{"formula": "GaIn7Se4S4", "sg": "P3m1, trigonal", "case": "biaxial ε∥ = +1.5%, (0001) plane", "xc": "r²SCAN+D3(BJ)", "lattice constant a [Å]": 3.966, "lattice constant c [Å]": 32.76, "density [g/cm³]": 4.904, "mean distance to the nearest neighbour [Å]": 2.576, "shortest distance from Ga to its first shell of neighbours [Å]": 2.457, "longest distance from Ga to its first shell of neighbours [Å]": 2.619}
{"formula": "monoclinic zinc tungstate", "case": "biaxial ε∥ = +2%, (010) plane", "xc": "DFT-HSE06", "lattice constant a [Å]": 4.799, "lattice constant b [Å]": 5.629, "lattice constant c [Å]": 5.029, "density [g/cm³]": 7.659, "mean distance to the nearest neighbour [Å]": 1.879, "shortest distance from O to its first shell of neighbours [Å]": 1.789, "measured": "ZnWO4 (P2/c): a = 4.689 Å (single crystal, 293 K, single-crystal X-ray diffraction, on the paper's own axes); unstrained ZnWO4 (sanmartinite, P2/c): density = 7.872 g/cm³ (X-ray density)"}
{"formula": "In4Ni4Co4Zr3Hf", "sg": "P-43m, cubic", "xc": "DFT-r2SCAN", "lattice constant a [Å]": 6.290, "density [g/cm³]": 9.220, "mean distance to the nearest neighbour [Å]": 2.715}
{"formula": "K6O2ClBr", "sg": "Cmmm", "xc": "DFT-r2SCAN", "lattice constant a [Å]": 10.21, "lattice constant b [Å]": 10.24, "lattice constant c [Å]": 5.243, "density [g/cm³]": 2.313, "mean distance to the nearest neighbour [Å]": 2.752}
{"formula": "NaLu2NbO6", "sg": "R3", "case": "R3 order with 75% unlike pairs", "xc": "DFT-HSE06", "lattice constant a [Å]": 5.527, "lattice constant c [Å]": 14.85, "density [g/cm³]": 7.123, "mean distance to the nearest neighbour [Å]": 2.067}
{"formula": "Al2GaAs3", "sg": "P3m1, trigonal", "case": "biaxial ε∥ = +2.4%, (0001) plane", "xc": "DFT-HSE06", "lattice constant a [Å]": 4.109, "lattice constant c [Å]": 19.45, "density [g/cm³]": 4.069, "mean distance to the nearest neighbour [Å]": 2.462, "shortest distance from Al to its first shell of neighbours [Å]": 2.459, "longest distance from Al to its first shell of neighbours [Å]": 2.497}
{"formula": "Au2Li7", "sg": "P-31m, trigonal", "xc": "DFT-r2SCAN", "lattice constant a [Å]": 5.076, "lattice constant c [Å]": 6.815, "density [g/cm³]": 4.833, "mean distance to the nearest neighbour [Å]": 2.695}
{"formula": "CuPdRh6", "sg": "C2/m, monoclinic", "case": "C2/m ordered phase, 50% dissimilar pairs", "xc": "DFT-r2SCAN", "lattice constant a [Å]": 8.472, "lattice constant b [Å]": 3.796, "lattice constant c [Å]": 7.576, "density [g/cm³]": 11.99, "mean distance to the nearest neighbour [Å]": 2.644}
{"formula": "MnTiTe4", "sg": "C2/m, monoclinic", "case": "external pressure of 4 GPa", "xc": "r²SCAN+rVV10", "lattice constant a [Å]": 13.80, "lattice constant b [Å]": 3.770, "lattice constant c [Å]": 6.455, "density [g/cm³]": 6.849, "mean distance to the nearest neighbour [Å]": 2.696, "shortest distance from Ti to its first shell of neighbours [Å]": 2.719}
{"formula": "Mg2SnSiN4", "sg": "I-4", "xc": "DFT-r2SCAN", "lattice constant a [Å]": 4.701, "lattice constant c [Å]": 8.817, "density [g/cm³]": 4.285, "mean distance to the nearest neighbour [Å]": 1.882, "shortest distance from Mg to its first shell of neighbours [Å]": 2.073, "longest distance from Mg to its first shell of neighbours [Å]": 2.116}
{"formula": "Sc2SbBi", "sg": "R-3m, rhombohedral", "xc": "DFT-r2SCAN", "lattice constant a [Å]": 4.202, "lattice constant c [Å]": 20.61, "density [g/cm³]": 6.648, "mean distance to the nearest neighbour [Å]": 2.960}
{"formula": "zinc telluride (ZnTe)", "sg": "Pnma, orthorhombic", "case": "external pressure of 1 GPa", "xc": "DFT-r2SCAN", "lattice constant a [Å]": 8.838, "lattice constant b [Å]": 4.240, "lattice constant c [Å]": 6.136, "density [g/cm³]": 5.574, "mean distance to the nearest neighbour [Å]": 2.588, "shortest distance from Te to its first shell of neighbours [Å]": 2.588, "measured": "ZnTe (zincblende, F-43m) at ambient pressure: density = 5.636 g/cm³"}